## Al$_3$CoCu$_2$Hf$_2$Zr(110) surface in No. 38, 7.5 Å thin film
DFT (PBEsol) results
DOS within ~0.2 eV of E$_F$: 0.927 states/eV per atom

## Ca$_3$Mg$_4$(0001) surface in No. 176, 8.2 Å thin film
DFT (PBEsol) results
DOS within ~0.2 eV of E$_F$: 0.947 states/eV per atom

## Al$_4$MgY(10$\bar{1}$0) surface in No. 164, 4.8 Å thin film
DFT (PBEsol) results
remark: doubtful
DOS within ~0.2 eV of E$_F$: 0.555 states/eV per atom

## AlFe$_3$Ga(10$\bar{1}$1) surface in No. 166, 8.3 Å thin film
r2SCAN meta-GGA results
DOS within ~0.2 eV of E$_F$: 0.526 states/eV per atom
spin polarization near the Fermi level: -9.38 %
max. atomic spin moment m$_s$: 2.745 μB

## U2N2Te in I4/mmm, (101) face, 11.0 Å thin film
DFT-LDA results
DOS within ~0.2 eV of E$_F$: 1.954 states/eV per atom
spin polarization near the Fermi level: 95.36 %
max. atomic spin moment m$_s$: 1.491 μB

## Mo$_3$Ti(010) surface in No. 71, 6.6 Å thin film
HSE06 hybrid DFT results
DOS within ~0.2 eV of E$_F$: 0.991 states/eV per atom

## Ag2Cu7 in Immm
r²SCAN+SOC results
DOS within ~0.2 eV of E$_F$: 0.265 states/eV per atom

## Al$_4$MnRu$_5$(110) surface in No. 123, 8.4 Å thin film
DFT (PBEsol) results
DOS within ~0.2 eV of E$_F$: 0.907 states/eV per atom
spin polarization near the Fermi level: 10.75 %
max. atomic spin moment m$_s$: 2.958 μB

## MnPd2In in Fm-3m
HSE06 hybrid DFT results
DOS within ~0.2 eV of E$_F$: 0.326 states/eV per atom
spin polarization near the Fermi level: -12.81 %
max. atomic spin moment m$_s$: 4.511 μB
experiment: ordered moment 4.3 μB (for Mn, by neutron diffraction)

## Se$_3$SiY$_4$(100) surface in No. 139, 8.6 Å thin film
r2SCAN meta-GGA results
remark: doubtful
DOS within ~0.2 eV of E$_F$: 0.314 states/eV per atom

## Nb$_4$Ta$_3$(110) surface in No. 139, 9.3 Å thin film
HSE06 hybrid DFT results
DOS within ~0.2 eV of E$_F$: 1.035 states/eV per atom

## LaO, (110) slab, thickness: approx. 10 Å
DFT (PBEsol) results
DOS within ~0.2 eV of E$_F$: 0.753 states/eV per atom

## Ca4PtAu, (001) film, about 11 Å thick (on the ordered crystal's own axes), with Eu for the outermost Ca
DFT (PBEsol) results
DOS within ~0.2 eV of E$_F$: 0.749 states/eV per atom
spin polarization near the Fermi level: 16.71 %
max. atomic spin moment m$_s$: 6.869 μB

## Al$_3$V$_2$, (100) slab, ~9 Å slab cut parallel to the {310} planes of the cubic parent structure
r2SCAN meta-GGA results
DOS within ~0.2 eV of E$_F$: 0.698 states/eV per atom

## MgPtZr$_2$(110) surface in No. 99, 7.0 Å thin film
r2SCAN meta-GGA results
DOS within ~0.2 eV of E$_F$: 0.858 states/eV per atom

## MgMoTi$_2$, (110) slab, film thickness ~9 Å, plane indexed on the ordered lattice, Cd replacing the outermost Mg atoms
r2SCAN meta-GGA results
DOS within ~0.2 eV of E$_F$: 1.158 states/eV per atom

## Rh$_4$SbZn$_3$ in No. 139
r2SCAN meta-GGA results
DOS within ~0.2 eV of E$_F$: 0.199 states/eV per atom

## Fe$_2$La$_3$N$_3$P$_2$(100) surface in No. 139, 5.6 Å thin film
DFT (PBEsol) results
DOS within ~0.2 eV of E$_F$: 0.543 states/eV per atom
spin polarization near the Fermi level: -40.30 %
max. atomic spin moment m$_s$: 1.632 μB

## In$_6$Pd$_2$Rh(11$\bar{2}$0) surface in No. 164, 4.5 Å thin film
HSE06 hybrid DFT results
remark: doubtful
DOS within ~0.2 eV of E$_F$: 0.495 states/eV per atom

## CoPdAu2Sn4 in C2/m, (010) surface, 8.3 Å film
WC results
DOS within ~0.2 eV of E$_F$: 0.696 states/eV per atom

## V3CoNi2 in P4/mmm
HSE06 hybrid DFT results
DOS within ~0.2 eV of E$_F$: 0.585 states/eV per atom

## Ag$_5$Au$_4$In, (100) slab, film thickness ~7 Å, plane indexed on the ordered lattice, Pt replacing the outermost Ag atoms
DFT (PBEsol) results
remark: doubtful
DOS within ~0.2 eV of E$_F$: 0.277 states/eV per atom

## Y3Pd3Ag2 in P63/mcm, (10-11) surface, 8.8 Å film
r2SCAN meta-GGA results
DOS within ~0.2 eV of E$_F$: 0.571 states/eV per atom

## AgAl$_2$Cu$_4$Ni(11$\bar{2}$0) surface in No. 160, 10.3 Å thin film
DFT (PBEsol) results
remark: doubtful
DOS within ~0.2 eV of E$_F$: 0.406 states/eV per atom

## CoCuSn$_4$ in No. 123
HSE12s results
DOS within ~0.2 eV of E$_F$: 0.313 states/eV per atom

## AgMnSe2 in P-3m1, (10-10) surface, 9.8 Å film
DFT (PBEsol) results
DOS within ~0.2 eV of E$_F$: 0.360 states/eV per atom
spin polarization near the Fermi level: 92.11 %
max. atomic spin moment m$_s$: 3.936 μB

## Cu$_3$Ni$_4$Ti(100) surface in No. 139, 5.5 Å thin film
r2SCAN meta-GGA results
DOS within ~0.2 eV of E$_F$: 0.708 states/eV per atom

## SSe$_9$Sn$_3$Ti$_2$ in No. 8, isolated sheet, 2-layer-thick film
SG4 results
DOS within ~0.2 eV of E$_F$: 0.242 states/eV per atom

## FeSc$_5$ in No. 12
optPBE-vdW results
DOS within ~0.2 eV of E$_F$: 1.263 states/eV per atom

## Mg$_2$TiZr(110) surface in No. 99, 10.5 Å thin film
DFT (PBEsol) results
DOS within ~0.2 eV of E$_F$: 1.200 states/eV per atom

## In$_7$Mg$_2$ in No. 162
WC results
remark: doubtful: the k-mesh, or the interpolation on it, may be too coarse
DOS within ~0.2 eV of E$_F$: 0.288 states/eV per atom

## Ag$_8$Sb(100) surface in No. 139, 8.7 Å thin film
DFT (PBEsol) results
DOS within ~0.2 eV of E$_F$: 0.245 states/eV per atom